Simulation summary

* Sc$_2$Ba$_2$O$_5$ (space group Pbam, #55): r²SCAN theoretical density 5.24 g cm⁻³, decomposition energy (negative if stable) 18 meV per atom, E$_{coh}$ per atom 6.35 eV per atom
* Ba3Hf2O7 (space group I4/mmm): G₀W₀@r2SCAN (with r2SCAN's spin-orbit coupling added) calculated spin-orbit-corrected G0W0 minimum direct gap 5.72 eV, calculated energy difference between the lowest direct and fundamental quasiparticle gaps (G₀W₀ including spin–orbit coupling) 0.05 eV
* Zn$_4$Pt (space group I4/m, #87): r²SCAN modulus of elasticity in shear 53 GPa, tensile modulus 142 GPa
* Co$_2$Sr$_3$O$_6$ (space group R$\bar{3}$c, #167), (11$\bar{2}$3) face: r²SCAN (remark: may be polar) surface formation energy 1.03 J/m²
* Ru$_3$NbTa$_2$ (space group Pmma, #51): r²SCAN modulus of elasticity in shear 79 GPa, tensile modulus 215 GPa
* Cr$_8$CoMg$_3$F$_{48}$ (space group P$\bar{1}$, #2): r2SCAN+U+rVV10 theoretical density 3.44 g cm⁻³, decomposition energy (negative if stable) 12 meV per atom, density of states at the Fermi energy 0.22 per eV per atom
* La2GaN (space group Cmcm), (150) surface: r²SCAN work function φ 2.74 eV
* Ir$_3$Co$_4$ (space group Immm, #71), (015) face: r²SCAN hydrogen adsorption energy calculated with the r²SCAN functional -0.624 eV
* SnIn$_5$Sb$_3$Te (space group C222$_1$, #20): r2SCAN+rVV10 E$_f$ -0.20 eV per atom
* SnRhTe (space group Pbca, #61): r²SCAN E$_f$ -0.52 eV per atom
* Sc2NpO6 (space group P42/mnm): r²SCAN bulk modulus K 169 GPa
* corundum-type Ta$_2$Mg$_4$O$_9$ (space group P$\bar{3}$c1, #165): r²SCAN cell volume per atom 10.8 Å³ per atom; vs measured: volume 10.82 Å³/atom (diffraction)
* In$_3$BiS$_6$ (space group P2$_1$/m, #11): r2SCAN+rVV10 cell volume per atom 23.1 Å³ per atom
* Cu$_3$Ni$_2$Ba (space group P6/mmm, #191), (10$\bar{1}$0) face: RPBE DFT (RPBE) adsorption energy for H* -0.41 eV
* CdCu$_2$GeS$_4$ (space group I$\bar{4}$2m, #121): DD-r2SCANH with spin-orbit coupling calculated electronic band gap 1.56 eV; vs measured: CdCu2GeS4 (orthorhombic, Pmn21): band gap 2.05 eV
* Sr2Cr3As2O2 (space group I4/mmm): r2SCAN+rVV10 calculated electronic band gap 0.00 eV